Computed values

| compound | symmetry | system | measured | method | remark | result |
|---|---|---|---|---|---|---|
| LuScN$_{2}$ | C2/m, No. 12 | - | - | r²SCAN | without LO-TO splitting | top zone-centre optical mode 655 cm-1 |
| Hf5TiFe4Ni2 | I4/mmm | - | - | GGA-PBEsol | - | B$_{0}$ 180 GPa |
| Sr2Ca2Cd2As2SbP | Cm | - | - | HSE | - | volume per atom 28 A^3/atom |
| CoInSi | P2$_{1}$/m, No. 11 | biaxial ε$_{∥}$ = +2%, (010) plane | - | HSE | without LO-TO splitting | top zone-centre optical mode 409 cm-1 |
| MgZn3Te4 | P3m1 | - | MgZn3Te4 (alloy, F-43m): band gap = 2.4 eV (UV-vis-NIR transmittance) | SCAN | - | calculated E$_{g}$ (direct) 1.641 eV |
| Pb$_{2}$Sb$_{2}$O$_{4}$IBr | Pm, No. 6 | - | - | mBEEF | - | E$_{form}$ -1.3 eV/atom |
| VPd2Pt | P4/mmm | -0.8% biaxial strain in the (100) plane | - | rSCAN | - | net spin moment 0.3 μB per atom |
| GaAl$_{3}$N$_{4}$ | R3m, No. 160 | - | Al0.75Ga0.25N (alloy, wurtzite, P63mc): band gap = 5.25 eV (film, 300 K, deep-UV photoluminescence) | DFT-LDA | - | calculated E$_{g}$ (direct) 3.184 eV |
| V4In2CO | P-3m1 | - | - | GGA-PBEsol | - | E$_{form}$ -0.6 eV/atom |
| RhIr$_{2}$Al$_{4}$ | R$\bar{3}$m, No. 166 | - | - | GGA-PBEsol | - | wavenumber of the lowest-lying optical phonon at the Brillouin zone centre (negative if imaginary) 90.37 cm-1; 300 K lattice-scattering resistivity in the basal plane 10.77 μΩ·cm; c-axis electron-phonon resistivity at 300 K 21.16 μΩ·cm; total EPC strength λ 0.382; electron MFP at 300 K 10.07 nm |
| Y$_{2}$Rh | Fm$\bar{3}$m, No. 225 | - | - | GGA-PBEsol | - | B$_{0}$ 76 GPa |
| Rb$_{3}$Cr$_{3}$Se$_{2}$S$_{4}$ | P1, No. 1 | - | - | HISS | - | net spin moment 0.8 μB per atom |
| HfSnO | P3m1, No. 156 | - | - | HSE | - | B$_{0}$ 42 GPa |
| BaFeSO | P2$_{1}$/m, No. 11 | - | - | GGA-PBEsol | doubtful: it relaxed to a cell whose proportions differ from the given one's by over 8% | volume per atom 18 A^3/atom |
| Co$_{4}$AlIn$_{2}$Ge | Pmmm, No. 47 | biaxial ε$_{∥}$ = +1.5%, (001) plane | - | optB88-vdW | - | mean density of states in a window of roughly ±0.2 eV centred on E$_{F}$ 0.520 states/eV per atom; spin polarisation in the vicinity of the Fermi level 30.44 %; highest spin moment of any atom 0.603 μ_B |
| YSc2In3Te4S2 | C2 | - | - | HLE17 | - | directionally averaged hole effective mass (harmonic mean) 0.429 mₑ |
| In$_{3}$WTe$_{2}$ | I4/mmm, No. 139 | - | - | HSE | doubtful: the cell is unstable against strain in DFT | C11 38.32 GPa; C12 128.5 GPa; C13 6.56 GPa; C33 14.77 GPa; C44 7.90 GPa |
| K$_{6}$O$_{2}$S | P$\bar{3}$1m, No. 162 | under 3 GPa pressure | - | r²SCAN | - | wavenumber of the lowest-lying optical phonon at the Brillouin zone centre (negative if imaginary) -61.48 cm-1 |
| TiFeNiAl | F-43m | +4.5% biaxial strain in the (001) plane | - | GGA-PBEsol | - | volume per atom 13 A^3/atom |
| KCuO | I4/mmm, No. 139 | (001) biaxial strain, ε$_{∥}$ = +3%, ε$_{⊥}$ = 0 | - | HSE | - | calculated E$_{g}$ (direct) 2.748 eV; energy relative to the unstrained structure 8.661 meV atom⁻¹; direction-averaged in-plane stress σ$_{ip}$ (positive for tension) 2.106 GPa |
| La2Se3 | R-3c | - | - | r²SCAN | - | volume per atom 34 A^3/atom |
| Hg$_{2}$PbSSe$_{2}$ | P3m1, No. 156 | - | - | GGA-PBEsol | doubtful: the gap is so narrow that the bands may be crossed or inverted | calculated band gap E$_{g}$ 0.1 eV |
| NaK$_{2}$I$_{3}$ | P$\bar{3}$m1, No. 164 | - | - | vdW-DF2 | - | calculated E$_{g}$ (direct) 3.448 eV |
| V2InN | P63/mmc | - | - | r²SCAN | - | resistivity ρ at 300 K 51 μΩ·cm |